Calculated properties

Task: estimate the WC result for MoSi3C4 in Cm (-3% uniaxial strain along [001]) (remark: doubtful: the average over energy may be far from the value at the Fermi level itself, and can even change the other way).
Answer: density of states within about 0.4 eV of the Fermi level 0.234 states/eV per atom

Task: estimate the LDA result for 33R-SiC in R3m, #160 (-1% axial strain in the [11̄00] direction).
Answer: volume 10.1 Å³/atom
Measurements on unstrained SiC (P3m1) find a volume of 10.34 Å³/atom (diffraction).

Task: estimate the rev-vdW-DF2 result for CdSnTe₂ in P4mm, #99 (remark: doubtful).
Answer: lattice constant c 4.067 Å

Task: estimate the PET-OMAD-S (machine-learned potential) result for TaV₂RuCN₃ in P3m1, #156.
Answer: bulk modulus 308 GPa